Calculated properties

| formula | symmetry | system | theory | remark | result | observed |
|---|---|---|---|---|---|---|
| AgGaSSe | Pc | 50% unlike-species pairs, P1 ordering | RPBE | - | average electron effective mass 0.11 m_0 | - |
| K2Au3 | Immm | +3.6% biaxial strain in the (001) plane | r2SCAN | - | atomic volume 28.3 A^3/atom | unstrained K2Au3 (Immm): volume 27.04 Å³/atom (diffraction) |
| tetragonal rutile SnO2 | - | - | PBEsol | - | lowest optical-branch frequency at the BZ center (negative for an imaginary mode) 103.4 cm-1 | - |
| NiFe2Co | I4/mmm | - | MACE-MPA-0 (machine-learned potential) | - | polycrystalline shear modulus in the Voigt-Reuss-Hill approximation 54.58 GPa; Hill-averaged Young's modulus 146.0 GPa; ν_VRH 0.338; longitudinal wave speed c_L in a polycrystal 5.186 km/s; transverse wave speed c_T in a polycrystalline solid 2.567 km/s; Debye temperature from elastic wave velocities 380.1 K | - |
| Si4SSe7 | C2 | - | SevenNet-l3i5 (machine-learned potential) | without LO-TO splitting | maximum zone-center phonon frequency (no LO-TO splitting) 462 cm-1 | - |
| Pb2NCl | R-3m | external pressure of 1 GPa | PBE | - | a-axis length 3.778 Å; c-axis length 22.09 Å; calculated density 8.462 g/cc; mean NN distance 2.731 Å; shortest Pb–X distance (X in the first shell) 2.586 Å; longest Pb–X distance (X = first-shell neighbor) 2.586 Å | - |
| Mg4OSe3 | R3m | - | PBE | - | calculated density 3.162 g/cc; mean NN distance 2.363 Å; a-axis length 4.000 Å; c-axis length 39.80 Å; average distance from the O site to its 4 nearest neighbors 2.260 Å | - |
| AgAlS2 | P3m1 | uniaxial strain ∥ [1-100]: +2% | r2SCAN | - | lowest optical-branch frequency at the BZ center (negative for an imaginary mode) 31.28 cm-1; average ε_∞ 6.774; n_∞ (orientational average) 2.603 | unstrained AgAlS2 (chalcopyrite, I-42d): refractive index 2.3 |
| trigonal Se | P3221 | +1.2% biaxial strain in the (11-20) plane | PBE+D3 | - | atomic volume 25.9 A^3/atom | unstrained Se (P3221): volume 27.10 Å³/atom (diffraction) |
| GaN | P63/mmc | external pressure of 1.5 GPa | rVV10 | - | calculated bandgap 1.07 eV | GaN (P63mc) at ambient pressure: band gap 3.39 eV (bulk) |
| antiperovskite Fe3GaC | - | in the ferromagnetic phase | PBE | - | a-axis length 3.769 Å; calculated density 7.729 g/cc; mean NN distance 2.041 Å | - |
| CoNi3Si4 | Pm | external pressure of 8 GPa | PBE | - | atomic volume 11.6 A^3/atom | - |
| Cd2HgZnTe4 | Cm | - | LDA | doubtful: it includes the strain energy of another functional's geometry | E_form -0.15 eV per atom | - |
| AlB3N4 | P-43m | +3% uniaxial strain along [111] | PBEsol+D3(BJ) | - | strain energy 11.95 meV per atom; axial stress under uniaxial loading (tensile positive) 18.89 GPa | - |
| SnBiSbTe4 | - | isolated sheet | LDA | without LO-TO splitting | maximum zone-center phonon frequency (no LO-TO splitting) 167 cm-1 | - |
| SiO2 | Ima2 | under uniaxial strain of +2% in the [100] direction, other dimensions fixed | PBEsol | - | calculated bandgap 5.67 eV | unstrained SiO2 (hexagonal, P3121): band gap 8.9 eV (direct) |
| Tl2NiF5 | Cmcm | - | PBE+U | - | largest atomic spin magnetic moment 1.780 Bohr magnetons | - |
| CaB6 | Pm-3m | - | r2SCAN | doubtful: differences from other cells or methods may come from unequal k-meshes, smearings or other settings; without LO-TO splitting | maximum zone-center phonon frequency (no LO-TO splitting) 1282 cm-1 | highest zone-centre phonon 1291 cm⁻¹ (13 K, Raman scattering) |
| MgZnO2 | P-4m2 | external pressure of 4 GPa | AM05 | - | atomic volume 11.5 A^3/atom | - |
| wurtzite BeTe | - | biaxially strained by -1.5% in the (0001) plane | vdW-DF-cx | - | strain energy 6.051 meV per atom; ⟨σ_∥⟩ (tension positive) -2.847 GPa | - |
| Sn2SSe | R-3m | (11-20) biaxial strain, ε_∥ = -1.5%, ε_⊥ = 0 | PET-OMat-S (machine-learned potential) | - | strain energy 4.403 meV per atom; ⟨σ_∥⟩ (tension positive) -1.872 GPa | - |
| 1T-PtSe2 | - | - | r2SCAN+rVV10 | - | bulk elastic modulus 43 GPa | - |
| Hf3ZrS8 | C2/m | uniaxial strain ∥ [001]: +2% | PBE+D3(BJ) | - | longest Hf–X distance (X = first-shell neighbor) 2.556 Å; strain averaged over the two transverse directions -0.340 % | - |
| TiSiO4 | Cmmm | +0.5% biaxial strain in the (010) plane | PET-MAD-S 1.6 (machine-learned potential) | - | atomic volume 9.2 A^3/atom | - |
| Ti2Rh | I4/mcm | - | optB88-vdW | - | E_form -0.46 eV per atom | - |
| YScInN3 | I4mm | - | PBE | without LO-TO splitting | maximum zone-center phonon frequency (no LO-TO splitting) 561 cm-1 | - |
| CdZnSeTe | P3m1 | - | PBEsol | - | E_form -0.43 eV per atom | - |
| SnSi7C8 | P3m1 | under uniaxial strain of +3% in the [11-20] direction, other dimensions fixed | GFN1-xTB (tight binding) | - | calculated bandgap 1.76 eV | - |
| YSc5N6 | P2/m | - | PBEsol | - | atomic volume 11.7 A^3/atom | - |
| GaBSb2 | R3m | - | MACE-MPA-0 (machine-learned potential) | - | atomic volume 23.7 A^3/atom | - |
| Sr2CdP2 | Ibam | keeping the Sr2ZnP2 lattice | PBE | - | calculated minimum direct band gap 1.036 eV | - |
| Ba2SnPbO6 | P4/mmm | external pressure of 8 GPa | SevenNet-0 (machine-learned potential) | - | atomic volume 14.7 A^3/atom | - |